When AlB4N5 (space group Cm) (at 8 gigapascals) is calculated with rev-vdW-DF2, the volume is 8 Å^3/atom. When TiOF2 (space group P4/mmm) is calculated with PET-OMAD-S (machine-learned potential), the volume is 14 Å^3/atom. We ran PBEsol on double perovskite Ba2ScNbO6 (space group Fm-3m) and found that its volume is 14 Å^3/atom. We ran PET-OMAD-S (machine-learned potential) on HfZrTiN3 (space group P3m1) (biaxially strained by -1.5% in the (0001) plane) and found that its volume is 11 Å^3/atom. Experimentally, Mo (Im-3m) has a bulk modulus of 273 GPa (bcc, powder, 300 K, synchrotron XRD in diamond anvil cell). When Mo (space group Im-3m) is calculated with PW91, the bulk elastic modulus is 260 GPa. When ordered Hg0.5Zn0.5S (space group Cm) (uniaxial strain ∥ [010]: +3%) is calculated with r2SCAN, the longest Hg bond length in the first coordination shell is 2.570 Å and the average transverse strain is -1.001 %. When CsCl-type ScAl (keeping the ScPt lattice) is calculated with PET-OMAD-S (machine-learned potential), the Hill shear modulus is 55.61 GPa, the Young's modulus (Voigt–Reuss–Hill average) is 140.9 GPa, the single-crystal elastic constant C11 is 124.8 GPa, the single-crystal elastic constant C12 is 88.67 GPa, the single-crystal elastic constant C44 is 112.7 GPa and the ν_VRH is 0.267. When L12 FeCu3 is calculated with r2SCAN (remark: not the ground state), the N(E) within ~0.2 eV of EF is 1.138 states/eV per atom, the Fermi velocity averaged over the Fermi surface is 2.441 10⁵ m/s, the spin polarization near the Fermi level is -72.89 % and the highest spin moment of any atom is 3.007 μ_B. We ran PET-MAD-S 1.6 (machine-learned potential) on ordered In0.5Sc0.5N (space group P4/mmm) (keeping the YScN2 lattice) (remark: without LO-TO splitting) and found that its top zone-centre optical mode is 461 cm-1. When unstrained NiTe2 (melonite, P-3m1) is measured, the density is 7.575 g/cm³ (X-ray density). When unstrained NiTe2 (melonite, cadmium iodide type, P-3m1) is measured, a = 3.869, c = 5.308 Å. When melonite (NiTe2) (biaxially strained by +2% in the (0001) plane) is calculated with PBE+D3(BJ), the a-axis lattice constant is 3.916 Å, the cell parameter along the c axis is 5.002 Å, the crystal density is 7.845 g/cc, the mean distance to the closest neighbouring atom is 2.597 Å, the smallest first-neighbour distance of tellurium is 2.597 Å and the longest Te bond length in the first coordination shell is 2.597 Å. When MoSiAs (space group P4/nmm) is calculated with AM05, the bulk elastic modulus is 176 GPa. We ran AM05 on InSe (space group Pnnm) (remark: doubtful: it relaxed to a cell whose proportions differ from the given one's by over 8%) and found that its volume is 27 Å^3/atom. Measurements on Ba0.5Sr0.5TiO3 (alloy, Pm-3m) find a smallest direct gap of 3.96 eV (film, optical transmittance). We ran PBEsol0 on ordered Ba0.5Sr0.5TiO3 (space group I4mm) and found that its theoretical lowest direct bandgap is 3.970 eV. We ran PBE on NiCrO4 (space group Cmcm) (uniaxial strain ∥ [100]: -0.5%) and found that its net magnetization is 0.3 μB per atom. We ran rVV10 on Ge2V2Te5 (space group P-3m1) (P-3m1-type order, 43% pairs of dissimilar atoms) and found that its crystal density is 5.949 g/cc, its mean distance to the closest neighbouring atom is 2.825 Å, its a-axis lattice constant is 4.066 Å and its cell parameter along the c axis is 34.51 Å. When HfSiO4 (space group C2/m) (keeping the HfTiO4 lattice) is calculated with PET-OMat-S (machine-learned potential), the frequency of the lowest Γ-point optical mode (negative values denote imaginary frequencies) is -266.8 cm-1.